ordered MoS$_{1.25}$Te$_{0.75}$ [Pm, #6], +1% axial strain in the [010] direction by LDA (remark: doubtful: the gap is so narrow that the bands may be crossed or inverted) -> computed E$_g$ (direct) 0.930 eV
Fe$_2$CoNi [P4/mmm, #123], -2.25% axial strain in the [100] direction by GGA-PBEsol -> magnetization M 1.72 μB/atom
ordered Hf$_{1.5}$Zr$_{0.5}$N [Amm2, #38], at 15 GPa by r²SCAN -> unit-cell parameter a 3.191 Å, lattice constant b 7.346 Å, c-axis lattice parameter 7.425 Å, density ρ 12.49 g/cm^3, mean NN distance 2.175 Å, shortest center-to-vertex distance in the Zr coordination polyhedron 2.207 Å
CdZn$_5$O$_6$ [P3m1, #156] by HSE06@PBE -> computed E$_g$ (direct) 1.709 eV
BaAl$_2$ZrO$_6$ [Imm2, #44] by GGA-PBE -> harmonic average of the effective mass of holes over crystal directions 1.276 m0
hexagonal close-packed palladium, (10$\bar{1}$0)-plane biaxial strain: -2% by GGA-PBE -> V/N 15.2 Å3/atom; vs observed: unstrained Pd (Fm-3m): volume = 14.71 Å³/atom (diffraction)
Pt$_2$Ge [P6$_3$/mmc, #194], at 3 GPa by GGA-PBEsol -> V/N 15.0 Å3/atom
rutile-type zirconium dioxide by r²SCAN+rVV10 -> computed band gap 4.12 eV; vs observed: ZrO2 (P21/c): band gap = 5.5 eV
Mg3Zn2O5 [R-3m] by SevenNet-l3i5 (machine-learned potential) -> lowest Γ-point phonon frequency excluding acoustic modes (imaginary reported as negative) 85.43 cm⁻¹
Y2Al5BN8 [P3m1], at 6 GPa by GGA-PBE -> ΔV/V$_0$ -3.485 %
Sn$_3$C$_5$ [P$\bar{4}$3m, #215] by GGA-PBEsol (remark: doubtful) -> mean density of states in a window of roughly ±0.2 eV centred on E$_F$ 0.161 states/eV per atom
MoVSi2 [Cmmm] by LAK -> computed band gap 0.00 eV